According to vdW-DF2, Ir incorporated on the Ta sublattice in wolframite-type gallium tantalate (1 in 4) has a computed widest band gap in the vicinity of the Fermi level of 1.554 eV and a computed E_gap (HOMO-LUMO) of 0.000 eV. In the lab, undoped GaTaO4 (P2/c) shows a band gap of 4.61 eV (powder, diffuse reflectance).
At the SOGGA level, Ga incorporated on the Ge sublattice in CaTiGeO5 (space group C2/c, monoclinic) (1 in 4) shows a total magnetic moment per cell of 1 μB and a maximum site-projected spin moment of 0.218 μB.
According to HSE06, the (10-10) surface plane of TaPd3 (space group P63/mmc, hexagonal) (14.2 Å film) has a computed band-gap energy of 0.00 eV.
According to r²SCAN, the (100) surface plane of Rb4GaI5 (space group I4, tetragonal) (16.9 Å film) has an ionisation energy of 5.19 eV.
According to LDA, In incorporated on the Ge sublattice in IrRhGe4 (space group Fddd, orthorhombic) (1 in 16) has a density of electronic states g(E) within roughly 0.4 eV on either side of the Fermi level of 0.433 states/eV per atom.
According to MVS, a neutral Ge vacancy in Sr2Pd3Ge (space group R-3m, rhombohedral) (24-atom cell) has a density of electronic states g(E) within roughly 0.4 eV on either side of the Fermi level of 0.368 states/eV per atom.
According to HSE06, the (11-20) surface plane of Zn5SSe3Te (space group R3m, rhombohedral) (6.0 Å film) has an E_surf of 0.34 J m⁻².
At the r²SCAN+SOC level, Cl incorporated on the Te sublattice in Zr7Te (space group Fm-3m, cubic) (1 in 4) (remark: doubtful: it includes the strain energy of another functional's geometry) shows an energy of substitution of 1.85 eV.
At the r²SCAN level, the (001) surface plane of Mg3WN3 (space group Cmcm, orthorhombic) (11.1 Å film) shows an E_surf of 1.11 J m⁻².
According to LDA, Nb2B3 (space group C2/c, monoclinic) has a density of electronic states g(E) within roughly 0.4 eV on either side of the Fermi level of 0.289 states/eV per atom.
According to r²SCAN, the (101) surface plane of MoCuAl4 (space group P4/mmm, tetragonal) (6.7 Å film) (remark: doubtful: the cells may differ in a second way, such as a distortion that only some of them made, so their differences needn't come from the stated change) has a slab thickness d between the centres of the outermost atoms of 4.686 Å and a shortest interatomic contact of 2.320 Å.
At the PBEsol level, Hf6C3O2 (space group C2/m, monoclinic) (remark: doubtful: two programs disagree under PBEsol) shows a heat of formation of -1.59 eV per atom.
At the HSE06 level, Pb incorporated on the Si sublattice in pyrochlore indium disilicate (1 in 8) shows a lattice parameter a of 9.576 Å, an average nearest-neighbor distance at the 6-coordinate dopant site of 2.120 Å and a relative variation of the volume per atom of 5.057 %.
At the r²SCAN level, a neutral Ga interstitial in BaZnGa (space group P-6m2) (24-atom cell) shows a density of electronic states g(E) within roughly 0.4 eV on either side of the Fermi level of 0.669 states/eV per atom.
At the r²SCAN level, Sn incorporated on the Nb sublattice in layered lithium niobite (1 in 8) shows an energy of substitution of 6.69 eV.
According to r²SCAN, a neutral As self-interstitial in Ga3Al2As3Sb2 (space group Imm2, orthorhombic) (30-atom cell, from the pure elements) has a formation energy of 2.90 eV.
At the PBEsol level, NaNi2In2 (space group P-1) shows an elastic Debye temperature θD of 220.1 K.
According to PBEsol, Fe5IrCo8 (space group Amm2) has a heat of formation of 0.04 eV per atom.
At the r²SCAN level, LaRh6Si3Sb (space group P-6m2, hexagonal) shows a density of electronic states g(E) within roughly 0.4 eV on either side of the Fermi level of 0.395 states/eV per atom.
According to HSE06, the (100) surface of Ti4Al (space group Imma) (4.4 Å film) has a density of electronic states g(E) within roughly 0.2 eV on either side of the Fermi level of 1.306 states/eV per atom.
At the r²SCAN level, Co incorporated on the Ir sublattice in Sc2Ir (space group Fd-3m, cubic) (1 in 8) shows an energy of substitution of 2.10 eV.
At the HISS+SOC level, a (110) surface slab of SrLaAgIn (about 8 Å thick, with Zn for the outermost In) shows an E_vac − EF of 2.82 eV.
At the r²SCAN level, Pd2AgZn6 (space group P-62m) shows a heat of formation of -0.23 eV per atom.
At the LDA level, the (101) surface plane of V8Cr (space group I4/mmm, tetragonal) (11.1 Å film) shows a density of electronic states g(E) within roughly 0.2 eV on either side of the Fermi level of 1.430 states/eV per atom.